Q: What does r²SCAN give for Na<sub>3</sub>Ba<sub>3</sub>BiP<sub>2</sub> (P-6)?
A: The transverse speed of sound in a polycrystal is 2.129 km/s and the elastic Debye temperature is 222.7 K.

Task: estimate the PBEsol result for Cd<sub>2</sub>AsCl (R3m).
Answer: bulk modulus 33 GPa

Q: What does rev-vdW-DF2 give for a freestanding sheet of CrFeBr<sub>6</sub> (R3) (1 monolayer) (remark: not the ground state)?
A: The electron affinity is 6.37 eV.

Q: What does PBE give for a neutral Zr vacancy in ZrNbN<sub>2</sub> (P-3m1) (32-site supercell)?
A: The density of states within about 0.4 eV of the Fermi level is 0.336 states/eV per atom.

Q: What does WC give for a neutral Pd-on-Au antisite in PdAuAg<sub>6</sub> (P4/mmm) (relative to the pure elements, supercell of 32 atoms) (remark: doubtful: it includes the strain energy of another functional's geometry)?
A: The formation energy is 0.01 eV.

Q: What does PBE give for the rutile tungsten dioxide(0 0 1) surface (P4<sub>2</sub>/mnm) (film thickness 5.4 Å)?
A: The surface energy is 1.25 J/m².

Q: What does HSE06@PBE give for a sheet of Bi3SbS2TeSe3 (Cm) (2 layers)?
A: The calculated smallest direct gap is 0.738 eV.

Task: estimate the SevenNet-0 (machine-learned potential) result for the PbGeO<sub>4</sub>(0 1 0) surface (Cmmm) (film thickness 10.3 Å).
Answer: surface energy 0.67 J/m²

Experiment gives NiSi2 (Fm-3m) a work function of 5.03 eV.
Q: What does PBE give for the (1 1 1) surface plane of NiSi<sub>2</sub> (nickel disilicide) (Fm-3m) (film thickness 12.4 Å)?
A: The work function is 4.55 eV.

As measured, GaSe (P63mc) has a hole mass of 2.16 m_e (film, 1 layer, in the basal plane, room-temperature ARPES).
Q: What does GLLB-SC give for δ-gallium selenide?
A: The hole mass (harmonic mean over directions) is 0.324 m_e.

In the lab, ZrO2 (phase not stated) shows an electron affinity of 2.07 eV.
Task: estimate the HSE06@PBE result for the (100) surface of ZrO2 (P42/nmc) (7.2 Å film).
Answer: electron affinity 1.82 eV

Q: What does PBE give for Cu<sub>3</sub>VSe<sub>3</sub>S (R3m)?
A: The hole mass (harmonic mean over directions) is 0.604 m_e, the shear modulus (Hill average) is 21.65 GPa, the Young's modulus (Hill average) is 54.24 GPa, the highest zone-centre vibration of the computed cell is 413.6 cm⁻¹, the energy of mixing from Cu3VS4 and Cu3VSe4 in the P-43m structure is -1.656 meV/atom and the Poisson's ratio (Hill average) is 0.253.

Task: estimate the PBEsol result for Sn<sub>2</sub>GeSTe<sub>2</sub> (P3m1).
Answer: formation energy -0.26 eV per atom

When Ti2O3 (R-3c) is measured, the work function is 3.9 eV (single crystal, (10-12) face, UHV cleaved).
Q: What does LDA give for the corundum-type titanium(III) oxide(0001) surface (R-3c) (film thickness 7.0 Å)?
A: The work function is 2.75 eV.

When Cs2SnCl6 (Fm-3m) is measured, the volume is 30.78 Å³/atom (diffraction).
Q: What does PBEsol give for vacancy-ordered double perovskite cesium tin(IV) chloride?
A: The volume is 30.8 Å³ per atom.

Q: What does WC give for the (100) surface of PtNiGe2 (Pmn21) (7.2 Å film)?
A: The density of states within about 0.2 eV of the Fermi level is 0.494 states/eV per atom.

Q: What does PBEsol give for HfGe<sub>2</sub>TiO<sub>8</sub> (I-4)?
A: The elastic constant C44 is 53.83 GPa.

Q: What does PBEsol give for Ge<sub>15</sub>P (Fmm2) (intermediate pair configuration)?
A: The density of states within about 0.4 eV of the Fermi level is 0.209 states/eV per atom.

Task: estimate the WC result for ZrVSi2 (Pmn21).
Answer: calculated band gap 0.00 eV

Q: What does PBE give for the (11-20) surface of NiZnInSb (P3m1) (4.2 Å film)?
A: The mean distance to the nearest neighbour is 2.518 Å, the distance between the film's outermost nuclei is 3.228 Å and the shortest distance between two atoms is 2.485 Å.

Q: What does PBEsol give for the RuCoAl<sub>2</sub>(1 1 0) surface (P4/mmm) (film thickness 8.2 Å)?
A: The surface energy is 2.49 J/m².

Task: estimate the PBE+D3(BJ) result for a freestanding sheet of MoReS<sub>4</sub> (Pmma) (2-layer).
Answer: density of states within about 0.2 eV of the Fermi level 0.465 states/eV per atom

Task: estimate the PET-MAD-S 1.6 (machine-learned potential) result for the GaBP<sub>2</sub>(11-20) surface (P3m1) (film thickness 3.5 Å).
Answer: surface energy 0.54 J/m²

Task: estimate the r²SCAN result for the (001) surface of Ba2IrO4 (I4/mmm) (19.6 Å film).
Answer: work function 2.10 eV

As measured, K3Sb (hexagonal DO18, P63/mmc) has a formation enthalpy of -188 kJ/mol (298 K).
Task: estimate the PBEsol result for cubic K3Sb (Fm-3m).
Answer: formation energy -0.39 eV per atom

Task: estimate the PBEsol result for MnCoS2 (R-3m).
Answer: density of states within about 0.2 eV of the Fermi level 0.729 states/eV per atom, mean Fermi velocity 3.164 10⁵ m/s, spin polarisation near the Fermi level -45.38 % and largest spin moment on one atom 3.667 μB

Q: What does PET-OMat-S+D3(BJ) (machine-learned potential) give for SnMoS<sub>4</sub> (P-6m2)?
A: The elastic constant C44 is 4.33 GPa and the Poisson's ratio (Hill average) is 0.310.

Task: estimate the RPBE result for Li2TaNbO6 (R3) (remark: doubtful: it includes the strain energy of another functional's geometry).
Answer: formation energy -2.48 eV per atom

Task: estimate the PBEsol result for NaLiVBiO<sub>6</sub> (R3) (remark: doubtful).
Answer: hole mass (harmonic mean over directions) 1.664 m_e

Q: What does LDA give for the FeCo<sub>2</sub>(11-20) surface (P-6m2) (film thickness 4.9 Å)?
A: The net magnetic moment is 2.04 μB per atom.

Task: estimate the r2SCAN+D3(BJ) result for Cl substituting for B in MoAlB MAB phase (Cmcm) (1 in 10).
Answer: density of states within about 0.4 eV of the Fermi level 0.245 states/eV per atom

Task: estimate the LDA result for the (11-20) surface of InAl2NP2 (P3m1) (5.6 Å film) (remark: doubtful: it includes the strain energy of another functional's geometry).
Answer: surface energy 0.73 J/m²